DFT results

GeSi7C8 (P3m1), -2.25% uniaxial strain along [0001]; PBEsol; mean electron mass: 0.34 m_e
BiNiPbO<sub>5</sub> (C2/m); PBE+U; lattice constant a: 11.48 Å; lattice constant b: 5.783 Å; lattice constant c: 6.845 Å; β of the conventional cell: 96.50 °
Sc<sub>2</sub>Sb<sub>2</sub>SeTe<sub>5</sub> (R3m); SevenNet-0+D3(BJ) (machine-learned potential); elastic constant C44: 10.75 GPa; Poisson's ratio (Hill average): 0.356; longitudinal speed of sound in a polycrystal: 3.154 km/s; transverse speed of sound in a polycrystal: 1.491 km/s; elastic Debye temperature: 162.6 K
Pb<sub>4</sub>SnSe<sub>5</sub> (I4/mmm), biaxially strained by +1% in the (001) plane; LAK; energy relative to the unstrained cell: 2.188 meV/atom; mean in-plane stress, positive in tension: 1.109 GPa
Mg2CdZn3O6 (Cm); MACE-MPA-0 (machine-learned potential); lowest optical phonon at the zone centre (negative if imaginary): 59.89 cm⁻¹
CaCdBr<sub>4</sub> (P2/m); PBE+D4 (remark: without LO-TO splitting); top optical phonon: 224 cm-1
ZrSnS4, sheet, on the lattice of TiSnS4; PBE; ionization energy: 6.33 eV
ScGa<sub>3</sub>O<sub>6</sub> (Cm); PBEsol; volume: 10.6 Å³/atom
CdCrO<sub>2</sub> (P4/mmm); rev-vdW-DF2 (remark: not the ground state); density: 6.719 g/cm³; mean distance to the nearest neighbour: 2.088 Å; lattice constant a: 3.889 Å; lattice constant c: 3.210 Å; mean distance from the Cr site to its 4 nearest neighbours: 1.944 Å
CsGaOSe (Pmm2); PBEsol; volume: 25.0 Å³/atom
CsCl-type SrCd; PBEsol+D3(BJ); density of states within about 0.2 eV of the Fermi level: 0.645 states/eV per atom; mean Fermi velocity: 5.970 10⁵ m/s
In<sub>2</sub>GaAlSb<sub>4</sub> (P-42m); B3LYP (remark: doubtful: the run may have ended in a false, metastable or unconverged electronic or spin state); theoretical smallest direct gap: 0.416 eV
Pb3HfTi2O9 (P-3m1); LDA (VWN); theoretical band gap: 2.04 eV
Sr<sub>4</sub>ZrSn<sub>3</sub>O<sub>12</sub> (Pmmm), P = 2 GPa; r²SCAN; lattice constant a: 4.082 Å; lattice constant b: 5.752 Å; lattice constant c: 11.51 Å; density: 6.085 g/cm³; mean distance to the nearest neighbour: 2.192 Å; mean distance from the Sn site to its 6 nearest neighbours: 2.030 Å
GaAlN<sub>2</sub> (P3m1), biaxially strained by -2.4% in the (11-20) plane; r²SCAN; lowest optical phonon at the zone centre (negative if imaginary): 119.1 cm⁻¹; mean electronic relative permittivity: 4.691; long-wavelength refractive index (mean over directions): 2.166; vs experimental value: Al0.5Ga0.5N (alloy, P63mc): electronic permittivity = 4.4 (film, in the basal plane, infrared ellipsometry)
Al<sub>8</sub>BC<sub>5</sub> (R-3m), under uniaxial strain of -0.8% in the [0001] direction; PBEsol; energy relative to the unstrained cell: 0.660 meV/atom; uniaxial stress, positive in tension: -2.152 GPa
W2IrPt (Pmm2), -1.5% biaxial strain in the (100) plane; optB88-vdW; volume: 15.1 Å³/atom
B2 TaRu; r2SCAN+rVV10 (remark: doubtful: the cell is unstable against strain in DFT); elastic constant C11: 124.1 GPa; elastic constant C12: 352.4 GPa; elastic constant C44: 90.45 GPa
FeRe2CSn (P4/mmm); PBE (remark: not the ground state); density: 13.71 g/cm³; mean distance to the nearest neighbour: 2.185 Å; lattice constant a: 4.165 Å; lattice constant c: 3.905 Å; mean distance from the Re site to its 2 nearest neighbours: 2.082 Å
VHfS2Se2, sheet; PBE; work function: 5.61 eV
MoB<sub>2</sub> (P6<sub>3</sub>/mmc); PBE; density of states within about 0.2 eV of the Fermi level: 0.213 states/eV per atom
chalcopyrite LiGaTe<sub>2</sub> (I-42d); HSE06@PBE; theoretical band gap: 2.45 eV; vs experimental value: band gap = 2.31 eV (chalcopyrite)
MnFeNi<sub>2</sub> (C2/m), under uniaxial strain of +1% in the [100] direction; MACE-MPA-0 (machine-learned potential) (remark: not the ground state); energy relative to the unstrained cell: 1.067 meV/atom; uniaxial stress, positive in tension: 2.955 GPa
Eu₂CoMoO₆ (#71); PBE+U; lattice constant a: 5.595 Å; lattice constant b: 5.599 Å; lattice constant c: 8.103 Å
BiGaO<sub>3</sub> (Imma); PBEsol; density: 9.308 g/cm³; mean distance to the nearest neighbour: 2.069 Å; lattice constant a: 5.442 Å; lattice constant b: 7.744 Å; lattice constant c: 5.532 Å; shortest distance from Bi to another atom: 2.397 Å
Au<sub>3</sub>AsS<sub>3</sub> (R3c), keeping the Ag<sub>3</sub>AsS<sub>3</sub> lattice; PBEsol; static permittivity: 13.8
chalcopyrite CuGaSe2 (I-42d), +2% uniaxial strain along [110]; PBEsol; lattice constant a: 5.631 Å; lattice constant c: 10.95 Å; density: 5.573 g/cm³; mean distance to the nearest neighbour: 2.400 Å; shortest distance from Se to its first shell of neighbours: 2.388 Å; longest distance from Se to its first shell of neighbours: 2.445 Å; vs experimental value: unstrained CuGaSe2 (I-42d): a = 5.618 Å; unstrained CuGaSe2 (chalcopyrite, I-42d): density = 5.56 g/cm³
SrFeNO<sub>2</sub> (P4/mmm), P = 2.5 GPa; PBEsol; change in volume: -1.496 %
GaAl2Sb3 (P3m1); GW (G0W0@LDA); theoretical smallest direct gap: 0.986 eV
In<sub>3</sub>Ga<sub>2</sub>P<sub>5</sub> (I-4m2), under uniaxial strain of +1.2% in the [100] direction; PBE; hole mass (harmonic mean over directions): 0.139 m_e; energy relative to the unstrained cell: 0.991 meV/atom; uniaxial stress, positive in tension: 1.139 GPa
B2 CsCl; PBE; volume: 37.2 Å³/atom; vs experimental value: volume = 34.84 Å³/atom (diffraction)
rutile SnO2 (P42/mnm), +1.5% biaxial strain in the (001) plane; PET-OMat-S (machine-learned potential); energy relative to the unstrained cell: 4.445 meV/atom; mean in-plane stress, positive in tension: 3.648 GPa